PBEsol predicts that trigonal calcium scandium copper silicide CaScCu2Si2 in P-3m1, #164 has a density of states N(E) averaged over approximately EF ± 0.2 eV of 0.404 states/eV per atom, a VRH shear modulus G of 56.53 GPa, a Young's modulus E in the Hill approximation of 138.6 GPa, an elastic stiffness c11 of 209.2 GPa, an elastic stiffness c12 of 43.50 GPa and an elastic stiffness c13 of 48.55 GPa.
r2SCAN+D3(BJ)+SOC gives tetragonal intermetallic Hf2PdPt3 in P4mm, #99 a density of states N(E) averaged over approximately EF ± 0.2 eV of 0.573 states/eV per atom.
r2SCAN+D3(BJ) predicts that monoclinic titanium tritelluride (TiTe3) in P21/m, #11 (2 GPa) has a density of states N(E) averaged over approximately EF ± 0.2 eV of 0.329 states/eV per atom.
HSE06+D3(BJ) gives monoclinic In2Sb2SeSTe4 in P2/m, #10 a density of states N(E) averaged over approximately EF ± 0.2 eV of 0.207 states/eV per atom, a VRH shear modulus G of 21.67 GPa, a Young's modulus E in the Hill approximation of 56.02 GPa and a ν_VRH of 0.293.
HSE06 gives Na5Ga2 in R-3m (on the lattice of Na5Sn2) a density of states N(E) averaged over approximately EF ± 0.2 eV of 0.427 states/eV per atom.
rVV10 predicts that TaWS3Te in P3m1 (+1% uniaxial strain along [1-100]) has a density of states N(E) averaged over approximately EF ± 0.2 eV of 0.476 states/eV per atom, an energy difference ΔE with respect to the unstrained lattice of 1.099 meV atom⁻¹ and a σ_uniaxial (tensile > 0) of 1.628 GPa.
PBEsol predicts that orthorhombic intermetallic MoNi2 in Immm, #71 (constrained to the MoPt2 lattice) has a density of states N(E) averaged over approximately EF ± 0.2 eV of 0.957 states/eV per atom and a Fermi-surface average of vF of 3.099 10⁵ m/s.
r2SCAN+rVV10 predicts that trigonal Zr3STe5 in P3m1, #156 has a density of states N(E) averaged over approximately EF ± 0.2 eV of 0.199 states/eV per atom.
rVV10+SOC predicts that tetragonal intermetallic TiNb2Mn3 in P4/mmm, #123 has a density of states N(E) averaged over approximately EF ± 0.2 eV of 0.726 states/eV per atom, a highest spin moment of any atom of 0.146 μ_B and a highest atom-resolved orbital moment mL in absolute value of 0.004 μ_B.
HISS+SOC gives monoclinic La4PAsSb2 in P2/m, #10 (uniaxial [001] strain of -0.5%) a density of states N(E) averaged over approximately EF ± 0.2 eV of 0.049 states/eV per atom, an energy difference ΔE with respect to the unstrained lattice of 0.218 meV atom⁻¹ and a σ_uniaxial (tensile > 0) of -0.448 GPa.
HSE12s gives orthorhombic intermetallic CaPdCu in Imma, #74 a density of states N(E) averaged over approximately EF ± 0.2 eV of 0.264 states/eV per atom.
HSE06 predicts that tetragonal intermetallic W2RuPt in I4/mmm, #139 has a density of states N(E) averaged over approximately EF ± 0.2 eV of 0.328 states/eV per atom and a Fermi-surface average of vF of 8.883 10⁵ m/s.
LDA predicts that orthorhombic intermetallic VAl in Pmma, #51 has a density of states N(E) averaged over approximately EF ± 0.2 eV of 0.886 states/eV per atom and a Fermi-surface average of vF of 2.465 10⁵ m/s.
Measurements on unstrained Mn3Ge (Pm-3m) find an ordered moment of 0.87 μB (powder, for Mn, saturation magnetisation per Mn). HSE06 gives Cu3Au-type Mn3Ge (+1% (001) biaxial strain) a density of states N(E) averaged over approximately EF ± 0.2 eV of 0.574 states/eV per atom, a spin polarisation in the vicinity of the Fermi level of -53.27 % and a highest spin moment of any atom of 4.345 μ_B.
r2SCAN predicts that PdPt2Sb2 in R-3m has a density of states N(E) averaged over approximately EF ± 0.2 eV of 0.355 states/eV per atom.
BEEF-vdW predicts that tetragonal intermetallic Mg4Co in I4/m, #87 has a density of states N(E) averaged over approximately EF ± 0.2 eV of 0.415 states/eV per atom.